Computed values

PBEsol run on Sr3Sc2O6 (space group I4/mmm), +1.2% biaxial strain in the (001) plane (remark: without LO-TO splitting) finished: highest Γ-point phonon frequency = 682 1/cm
HSE12 run on tetragonal ScCu2Ga (space group P4/mmm) (remark: without LO-TO splitting) finished: highest Γ-point phonon frequency = 231 1/cm
PBEsol run on Sn5SiN8 (space group Pm) finished: m_e* = 0.16 m_0
PBEsol run on Cd3Zn3S5Se (space group P3m1) finished: compression modulus = 66 GPa
PET-OMat-S (machine-learned potential) run on hexagonal Ta2NbN3 (space group P-62c) finished: lowest optical phonon frequency at Γ (imaginary shown as negative) = 155.8 1/cm
SevenNet-0 (machine-learned potential) run on InAu2Bi (space group Pmmn) (remark: doubtful: it relaxed to a cell whose proportions differ from the given one's by over 8%) finished: volume per atom = 25 Å3/atom
vdW-DF3-opt2 run on rhombohedral SrAu (space group R-3m) finished: volume per atom = 35 Å3/atom; vs experimental value: SrAu (P21/m): volume 29.10 Å³/atom (diffraction)
WC run on hexagonal Sc2SeS (space group P6_3/mmc) finished: formation energy from the elements = -1.9 eV atom⁻¹